Benchmark for LaRh6Ge4 (P-6m2)

Lattice constant c: lab: 3.873 Å (X-ray diffraction) | calculated: DFT (r2SCAN) 3.886 Å
Lattice constant a: lab: 7.158 Å (X-ray diffraction) | calculated: DFT (r2SCAN) 7.173 Å